{"compound": "ordered Si₀.₅Ge₀.₂₅Sn₀.₂₅", "space_group": "No. 115", "system": "+1.5% biaxial strain in the (001) plane", "method": "MACE-MPA-0 (machine-learned potential)", "V/N [Å3/atom]": 24.9}
{"compound": "Al₂InScN₄", "space_group": "No. 156", "system": "-2.25% biaxial strain in the (11-20) plane", "method": "rSCAN", "mh* (harmonic average over directions) [mₑ]": 0.789, "strain energy [meV/atom]": 12.13, "average in-plane stress (tensile positive) [GPa]": -6.563}
{"compound": "TiHfSi₄N₈", "space_group": "No. 6", "method": "PET-OMAD-S (machine-learned potential)", "bulk modulus B [GPa]": 170}
{"compound": "Cd₃S₂Se", "space_group": "No. 12", "system": "-2.4% biaxial strain in the (001) plane", "method": "PET-MAD-S 1.6 (machine-learned potential)", "strain energy [meV/atom]": 10.17, "average in-plane stress (tensile positive) [GPa]": -3.257}
{"compound": "SnCsBrI₂ perovskite", "space_group": "No. 123", "system": "-1.5% biaxial strain in the (001) plane", "method": "GGA-PBEsol", "V/N [Å3/atom]": 42.8}
{"compound": "wurtzite gallium antimonide", "space_group": "No. 186", "system": "-1.2% uniaxial strain along [11-20]", "experimental value": "unstrained GaSb (zinc blende, F-43m): highest zone-centre phonon = 225.6 cm⁻¹ (Raman scattering)", "method": "PBE+D3", "remark": "without LO-TO splitting", "ω_max(Γ) [1/cm]": 232}
{"compound": "CuLiCl₂", "space_group": "No. 156", "method": "GGA-PBE", "formation energy from the elements [eV atom⁻¹]": -1.14}
{"compound": "calcium carbonate", "space_group": "No. 62", "system": "+0.8% biaxial strain in the (001) plane", "method": "GGA-PBE", "computed lowest direct bandgap [eV]": 4.748}
{"compound": "Cu₂AgCo₂", "space_group": "No. 12", "system": "-1% uniaxial strain along [001]", "method": "EAM (force field)", "strain energy [meV/atom]": 0.174, "uniaxial stress (tension positive) [GPa]": -0.422}
{"compound": "NiCo₂RuSi₈", "space_group": "No. 12", "system": "+1% biaxial strain in the (010) plane, other dimensions held", "method": "GGA-PBE", "mean NN distance [angstrom]": 2.341, "smallest first-neighbour distance of ruthenium [angstrom]": 2.440, "distance from ruthenium to the furthest atom in its first coordination sphere [angstrom]": 2.480}
{"compound": "Co₂Pd", "space_group": "No. 71", "method": "vdW-DF2", "remark": "doubtful: it relaxed to a cell whose proportions differ from the given one's by over 8%", "N(E) within ~0.2 eV of EF [states/eV per atom]": 1.227, "mean Fermi speed [10⁵ m/s]": 2.560, "degree of spin polarisation around EF [%]": -77.47, "largest on-site spin moment [Bohr magnetons]": 1.872}
{"compound": "ordered LaCl₁.₅I₁.₅", "space_group": "No. 38", "method": "MACE-MPA-0+D3(BJ) (machine-learned potential)", "remark": "without LO-TO splitting", "ω_max(Γ) [1/cm]": 223}
{"compound": "ordered HgS₀.₅Se₀.₅", "space_group": "No. 156", "method": "PBEsol+D3", "frequency of the lowest Γ-point optical mode (negative values denote imaginary frequencies) [1/cm]": 10.41}
{"compound": "WMoSe4", "system": "sheet", "method": "PBE0@PBE", "computed lowest direct bandgap [eV]": 2.651}
{"compound": "SnSSe", "space_group": "No. 12", "method": "GW (G0W0@PBE)", "computed lowest direct bandgap [eV]": 1.556}
{"compound": "ordered SnS₁.₅Se₀.₅", "system": "freestanding sheet, +6% uniaxial strain along a shortest lattice vector", "method": "r2SCAN meta-GGA", "strain energy [meV/atom]": 26.48, "σ2D (uniaxial, tensile positive) [N/m]": 3.311}
{"compound": "ordered Ta₀.₅Nb₀.₅N", "space_group": "No. 44", "system": "+3% uniaxial strain along [001], other dimensions held", "method": "GGA-PBE", "strain energy [meV/atom]": 16.89, "uniaxial stress (tension positive) [GPa]": 16.75}
{"compound": "Ge2ScGaS5", "space_group": "P3m1", "system": "at 4 GPa", "method": "rev-vdW-DF2", "V/N [Å3/atom]": 18.6}
{"compound": "ordered AlP₀.₅As₀.₅", "space_group": "No. 156", "system": "+3% uniaxial strain along [0001]", "method": "DFT-LDA", "length of lattice vector a [angstrom]": 3.887, "c-axis length [angstrom]": 19.73, "D_calc [g/cc]": 3.084, "mean NN distance [angstrom]": 2.400, "smallest first-neighbour distance of phosphorus [angstrom]": 2.384, "distance from phosphorus to the furthest atom in its first coordination sphere [angstrom]": 2.393}
{"compound": "beta-gallium(II) sulfide", "space_group": "No. 194", "experimental value": "smallest direct gap = 3.1 eV (hexagonal layered)", "method": "r2SCAN+D3(BJ)", "computed lowest direct bandgap [eV]": 2.079}
{"compound": "Cd₂CaP₂", "space_group": "No. 164", "system": "+1.6% uniaxial strain along [11-20], other dimensions held", "method": "GGA-PBEsol", "remark": "without LO-TO splitting", "ω_max(Γ) [1/cm]": 251}
{"compound": "chalcopyrite silver gallium telluride", "experimental value": "volume = 29.51 Å³/atom (diffraction)", "method": "GGA-PBEsol", "V/N [Å3/atom]": 30.0}
{"compound": "YNi5", "space_group": "P6/mmm", "system": "+1% biaxial strain in the (0001) plane", "method": "GGA-PBE", "total magnetic moment per atom [μ_B/atom]": 0.24}
{"compound": "6H-silicon carbide", "space_group": "No. 186", "system": "started as P63mc", "experimental value": "SiC (cubic, F-43m): smallest direct gap = 6.0 eV (300 K)", "method": "GW (G0W0@PBE)", "computed lowest direct bandgap [eV]": 4.082}